Calculated properties

Experimentally, Fe (α (bcc), Im-3m) has a Debye temperature of 470 K (ferromagnetic). PBE+rVV10L gives austenite (elemental iron) an elastic-constant Debye temperature T_D of 613.6 K.
Experiment gives TiRu (Pm-3m) at ambient pressure a volume of 14.47 Å³/atom (diffraction). LDA gives CsCl-type TiRu (P = 3 GPa) a cell volume per atom of 13.6 Å³ per atom.